Simulation summary

With MACE-MPA-0 (machine-learned potential), we obtain for rhombohedral SnGe₄ [R3m] (remark: without LO-TO splitting) a highest Γ-point phonon frequency of 252 cm^-1.
Experiment gives unstrained BN (hexagonal, P63/mmc) a highest zone-centre phonon of 1370 cm⁻¹ (Lorentz oscillator parameters from literature infrared data). Calculations on hexagonal BN [P6₃/mmc] (+0.5% biaxial strain in the (0001) plane) with rVV10 (remark: without LO-TO splitting) yield a highest Γ-point phonon frequency of 1302 cm^-1.
Calculations on orthorhombic AgNO₂ [Imm2] with PET-MAD-S 1.6+D3(BJ) (machine-learned potential) (remark: without LO-TO splitting) yield a highest Γ-point phonon frequency of 1292 cm^-1.
Calculations on trigonal Al₂In [P3̄m1] with DFT-PBEsol (remark: without LO-TO splitting) yield a highest Γ-point phonon frequency of 266 cm^-1.
Calculations on Co4GeSi3 [R3] (at 8 GPa) with DFT (LDA) (remark: without LO-TO splitting) yield a highest Γ-point phonon frequency of 456 cm^-1.
With SevenNet-l3i5 (machine-learned potential), we obtain for monoclinic Al₄PAs₃ [Cm] (on the lattice of Ga4PAs3) (remark: without LO-TO splitting) a highest Γ-point phonon frequency of 386 cm^-1.
Calculations on Si3C5 [P-43m] (-2.25% biaxial strain in the (001) plane) with SevenNet-l3i5 (machine-learned potential) (remark: without LO-TO splitting) yield a highest Γ-point phonon frequency of 867 cm^-1.
With MACE-MPA-0 (machine-learned potential), we obtain for orthorhombic Al₃PNSb [Imm2] (remark: doubtful: it relaxed to a cell whose proportions differ from the given one's by over 8%; without LO-TO splitting) a highest Γ-point phonon frequency of 465 cm^-1.
With PET-OMat-S (machine-learned potential), we obtain for an isolated sheet of SnNBr (remark: without LO-TO splitting) a highest Γ-point phonon frequency of 711 cm^-1.
Calculations on KAs4O6I [P6/mmm] with DFT (r2SCAN) (remark: without LO-TO splitting) yield a highest Γ-point phonon frequency of 784 cm^-1.
Experiment gives GaN (P63mc) a highest zone-centre phonon of 692 cm⁻¹ (300 K, inelastic x-ray scattering). Calculations on wurtzite GaN [P63mc] with DFT-PBEsol (remark: without LO-TO splitting) yield a highest Γ-point phonon frequency of 679 cm^-1.
Experimentally, unstrained Si (Fd-3m) has a highest zone-centre phonon of 520 cm⁻¹ (Raman scattering). With DFT-PBE, we obtain for cubic Si [Ia3̄] (+2% biaxial strain in the (001) plane) (remark: without LO-TO splitting) a highest Γ-point phonon frequency of 430 cm^-1.
Calculations on tetragonal CdBi₂ [I4/mmm] (on the lattice of Bi2Pd) with PBE+D3(BJ) (remark: without LO-TO splitting) yield a highest Γ-point phonon frequency of 131 cm^-1.
With DFT-PBE, we obtain for cubic AlTi₃N [Pm3̄m] (+3% uniaxial strain along [110]) (remark: without LO-TO splitting) a highest Γ-point phonon frequency of 647 cm^-1.
With PET-MAD-S 1.6 (machine-learned potential), we obtain for SnCs₂I₆ double perovskite (+0.75% biaxial strain in the (001) plane) (remark: without LO-TO splitting) a highest Γ-point phonon frequency of 160 cm^-1.
With PET-MAD-S 1.6 (machine-learned potential), we obtain for hexagonal Ta₂SeS [P6̄m2] (remark: without LO-TO splitting) a highest Γ-point phonon frequency of 308 cm^-1.
With DFT-PBE, we obtain for rhombohedral Al₂PAs [R3m] (remark: without LO-TO splitting) a highest Γ-point phonon frequency of 409 cm^-1.
With MACE-MPA-0 (machine-learned potential), we obtain for tetragonal In₄P₂AsSb [P4̄m2] (remark: without LO-TO splitting) a highest Γ-point phonon frequency of 296 cm^-1.
When MgF2 (rutile, P42/mnm) is measured, the highest zone-centre phonon is 511.2 cm⁻¹ (single crystal, 300 K, Raman spectroscopy). Calculations on fluorite MgF2 [Fm-3m] with r2SCAN+D3(BJ) (remark: doubtful; without LO-TO splitting) yield a highest Γ-point phonon frequency of 423 cm^-1.
Calculations on HfTaC2 [P4/mmm] with SevenNet-l3i5 (machine-learned potential) (remark: without LO-TO splitting) yield a highest Γ-point phonon frequency of 553 cm^-1.
Experiment gives MoSe2 (monolayer, P63/mmc) a highest zone-centre phonon of 355.1 cm⁻¹ (monolayer, 4 K, near-resonant Raman). With rev-vdW-DF2, we obtain for rhombohedral MoSe₂ [R3m] (on the lattice of MoS2) (remark: without LO-TO splitting) a highest Γ-point phonon frequency of 358 cm^-1.
With GFN1-xTB (tight binding), we obtain for trigonal Al₃P₂As [P3m1] (remark: without LO-TO splitting) a highest Γ-point phonon frequency of 414 cm^-1.
Calculations on monoclinic Ge₃Se₂O₄ [C2] with MACE-MPA-0 (machine-learned potential) (remark: without LO-TO splitting) yield a highest Γ-point phonon frequency of 855 cm^-1.
With MACE-MPA-0 (machine-learned potential), we obtain for rhombohedral PbBaO₂ [R3̄m] (remark: without LO-TO splitting) a highest Γ-point phonon frequency of 487 cm^-1.